Computed values

crystal & space group & system & method & remark & result & experiment \\
\hline
MgZn$_3$Se$_4$ & Cm & - & PET-OMat-S (machine-learned potential) & - & min. optical phonon freq. at Γ (imag. as negative) 53.13 cm⁻¹ & - \\
Ru5Ni3 & Im-3m & - & PET-OMat-S (machine-learned potential) & - & min. optical phonon freq. at Γ (imag. as negative) -189.3 cm⁻¹ & - \\
GaTaO$_4$ (gallium tantalate) & P2$_1$2$_1$2 & - & r2SCAN meta-GGA & - & energy relative to the ordered P2/c structure 49.00 meV atom⁻¹ & - \\
chalcopyrite AgAlS2 & I-42d & - & PET-OMat-S+D3(BJ) (machine-learned potential) & - & V/N 21 Å3/atom & volume 20.80 Å³/atom (diffraction) \\
Mg$_2$NF & Fd$\bar{3}$m & - & HSE06 hybrid DFT & - & calculated smallest direct gap 2.159 eV & - \\
SnGeO2 & Pc & +1% biaxial strain in the (010) plane & mBJ & - & calculated electronic band gap 2.2 eV & - \\
V$_3$Re$_4$Si & Pmmm & - & DFT-LDA & doubtful: it includes the strain energy of another functional's geometry & formation energy -0.3 eV/atom & - \\
C18H12N4 & P-1 & +3% biaxial strain in the (001) plane & HSE06+D3 & doubtful & hole effective mass m$_h$* harmonically averaged over directions 1.180 m_e & - \\
LaFeO$_3$ (lanthanum orthoferrite) & Imma & (001) biaxial strain, ε = -0.8% & GGA-PBEsol & doubtful & V/N 11 Å3/atom & unstrained LaFeO3 (Pnma): volume 12.14 Å³/atom (275 K, diffraction) \\
Rb$_2$MoOCl$_5$ & I4mm & (110) biaxial strain, ε = -1% & r2SCAN meta-GGA & - & calculated electronic band gap 1.4 eV & - \\
Rb$_2$MnF$_5$ & P4/mmm & - & LDA+U & - & largest local magnetic moment (spin contribution) 3.731 μ_B & ordered moment 3.3 μB (for Mn, neutron powder diffraction) \\
RuNb$_3$C$_2$N$_2$ & P3m1 & - & HSE12+SOC & - & calculated electronic band gap 0.0 eV & - \\